orthorhombic La2CoO4 (Cmce): calculated and measured properties

### Néel temperature
| source | value | notes |
|---|---|---|
| expt. | 275 K | - |
| r2SCAN | 173 K | calculated |
| r2SCAN linear response, Monte Carlo | 165 K | calculated |

### Volume
| source | value | notes |
|---|---|---|
| expt. | 13.50 Å³/atom | diffraction |
| PET-OMat-S (machine-learned potential) | 14.09 Å³/atom | calculated |
| r2SCAN | 13.78 Å³/atom | calculated |
| r2SCAN+U+rVV10 | 13.76 Å³/atom | calculated |
| PBE0 | 13.85 Å³/atom | calculated |
| HSE06 | 13.84 Å³/atom | calculated |
| r2SCAN+U | 13.93 Å³/atom | calculated |